With DFT-PBE, we obtain for diamond cubic Si in Fd-3m a Poisson's ratio (Hill average) of 0.216, a Vickers hardness (empirical estimate) of 9.380 GPa, a longitudinal speed of sound in a polycrystal of 8.686 km/s, a transverse speed of sound in a polycrystal of 5.228 km/s and an elastic Debye temperature of 628.7 K. Experiment gives it a Poisson's ratio of 0.28 (298 K), a Vickers hardness of 12 GPa, a longitudinal speed of sound of 8.47 km/s, a transverse speed of sound of 5.344 km/s (cubic, 0 K) and a Debye temperature of 645 K (compiled low-temperature limit).
With RPBE, we obtain for cubic perovskite CsPbBr3 a Poisson's ratio (Hill average) of 0.296, a longitudinal speed of sound in a polycrystal of 2.470 km/s, a transverse speed of sound in a polycrystal of 1.329 km/s and an elastic Debye temperature of 123.0 K.
With RPBE, we obtain for zinc-blende SnC in F-43m a Poisson's ratio (Hill average) of 0.205, a Vickers hardness (empirical estimate) of 12.10 GPa, a longitudinal speed of sound in a polycrystal of 5.836 km/s, a transverse speed of sound in a polycrystal of 3.556 km/s and an elastic Debye temperature of 453.7 K.
Calculations on L12 ScIr3 in Pm-3m with DFT-r2SCAN yield a Poisson's ratio (Hill average) of 0.298, a longitudinal speed of sound in a polycrystal of 5.024 km/s, a transverse speed of sound in a polycrystal of 2.694 km/s and an elastic Debye temperature of 362.1 K.
Calculations on Mg3ZnO4 in Pm-3m with DFT (LDA) yield a Poisson's ratio (Hill average) of 0.211, a longitudinal speed of sound in a polycrystal of 8.691 km/s, a transverse speed of sound in a polycrystal of 5.259 km/s and an elastic Debye temperature of 825.5 K.
With DFT (LDA), we obtain for GaAlO3 in Pm-3m a Poisson's ratio (Hill average) of 0.323, a longitudinal speed of sound in a polycrystal of 7.497 km/s, a transverse speed of sound in a polycrystal of 3.836 km/s and an elastic Debye temperature of 608.7 K.
Calculations on ZrC in Fm-3m (in the unit cell of ZrN) with DFT-PBEsol yield a Poisson's ratio (Hill average) of 0.237, a longitudinal speed of sound in a polycrystal of 9.005 km/s, a transverse speed of sound in a polycrystal of 5.284 km/s and an elastic Debye temperature of 767.5 K. Experimentally, unstrained ZrC (Fm-3m) has a longitudinal speed of sound of 8.24 km/s (298 K) and a Debye temperature of 699 K (experimental value quoted from Chang). Experimentally, unstrained ZrC (cubic, Fm-3m) has a Poisson's ratio of 0.196 (293 K, polycrystal average from single-crystal data).
Calculations on cubic diamond (C) with optB86b-vdW yield a Poisson's ratio (Hill average) of 0.076, a Vickers hardness (empirical estimate) of 77.75 GPa, a longitudinal speed of sound in a polycrystal of 17.90 km/s, a transverse speed of sound in a polycrystal of 12.12 km/s and an elastic Debye temperature of 2205 K. Measurements on it find a Poisson's ratio of 0.07 (diamond, 298 K), a Knoop hardness of 68.65 GPa (diamond, natural), a longitudinal speed of sound of 18200 m/s, or 18.2 km/s (diamond, natural diamond), a transverse speed of sound of 12.8 km/s (diamond) and a Debye temperature of 1860 K (diamond, 3-layer polytype, calorimetric, fitted where Cm = half of 3R).
With DFT (LDA), we obtain for zinc-blende MgO (in the unit cell of ZnO) a Poisson's ratio (Hill average) of 0.350. As measured, unstrained MgO (rock salt, Fm-3m) has a Poisson's ratio of 0.18 (293 K).
With rev-vdW-DF2, we obtain for zinc-blende BSb a Poisson's ratio (Hill average) of 0.161, a Vickers hardness (empirical estimate) of 12.74 GPa, a longitudinal speed of sound in a polycrystal of 5.917 km/s, a transverse speed of sound in a polycrystal of 3.762 km/s and an elastic Debye temperature of 465.9 K.
Calculations on GaP with LAK yield a Poisson's ratio (Hill average) of 0.216, a Vickers hardness (empirical estimate) of 8.455 GPa, a longitudinal speed of sound in a polycrystal of 6.232 km/s, a transverse speed of sound in a polycrystal of 3.751 km/s and an elastic Debye temperature of 447.6 K. Experimentally, it has a Poisson's ratio of 0.31 (single crystal), a Knoop hardness of 9.45 GPa (25 g load, varies by ±1550 MPa with indenter orientation), a longitudinal speed of sound of 6.32 km/s (298 K), a transverse speed of sound of 3.75 km/s and a Debye temperature of 444 K (from the low-temperature elastic constants, on a single crystal).
With RPBE, we obtain for B3 TiC a Poisson's ratio (Hill average) of 0.383, a longitudinal speed of sound in a polycrystal of 7.655 km/s, a transverse speed of sound in a polycrystal of 3.329 km/s and an elastic Debye temperature of 470.4 K. When TiC (Fm-3m) is measured, the longitudinal speed of sound is 10.12 km/s (ceramic, ultrasonic pulse-echo), the transverse speed of sound is 6.1 km/s (ceramic, 96% dense, pulse-echo ultrasonic) and the Debye temperature is 923 K. When TiC (face centered cubic, Fm-3m) is measured, the Poisson's ratio is 0.19.